Simulation summary

Crystal	Symmetry	Case	Functional	Remark	Calculated E_g [eV]	measured
orthorhombic Li2SiO3	No. 36	structure relaxed at the r²SCAN level	G₀W₀@HSE06	-	9.44	-
wurtz-stannite CdCu2SiS4	-	structure relaxed at the r²SCAN level	HSE06	-	2.34	band gap 2.45 eV (orthorhombic)
MnPS3	C2/m	-	revPBE	it relaxed far from the starting structure	1.50	band gap 3.0 eV (monoclinic)
rhombohedral Fe2YbO4	No. 166	-	B3LYP	-	0.00	Fe2YbO4 (R-3m): optical gap 0.1 eV (approximate, linear extrapolation of absorption coefficient, ~50 nm film on YSZ (111), optical absorption edge extrapolation)
γ-Ge3N4	No. 227	structure relaxed at the r²SCAN level	PBEsol-1/2	-	3.73	-
orthorhombic MgTe2O5	No. 60	-	PBE+D3	-	2.38	-
orthorhombic PdK2Se10	No. 55	geometry optimized at the r²SCAN+rVV10 level	LC-ωPBE	-	6.29	-
monoclinic SnCdNa2S4	No. 5	geometry optimized at the r²SCAN+rVV10 level	G₀W₀@r2SCAN, plus r2SCAN's shift by spin-orbit coupling	-	3.59	-
Pr3Ga3Ge2O10S3	P-62c	on the r2SCAN structure	G₀W₀@PBE	4f levels left out	4.96	-
orthorhombic perovskite FeSmO3	-	-	B3LYP	4f levels left out	3.52	optical gap 2.06 eV
Tl3TaS4	I-43m	on the r2SCAN+rVV10 structure	r2SCAN0	-	4.13	optical gap 2.6 eV (optical transmittance edge)
Bi12SiO20	I23	-	r2SCANh	-	3.62	band gap 3.16 eV (powder, diffuse reflectance UV-vis absorption edge)
chalcopyrite ZnGeP2	I-42d	-	r2SCANh	-	1.92	band gap 2.2 eV (chalcopyrite, 0 K, direct)
Li2ZnSnSe4	Pc	-	r2SCAN+D4	-	2.09	band gap 2.0 eV (powder, diffuse reflectance)
RbPb2Cl5	P21/c	on the r2SCAN+rVV10 structure	HSE06	-	4.61	band gap 4.83 eV (monoclinic)
PbFCl-type SrClF	-	-	B3LYP	-	7.68	-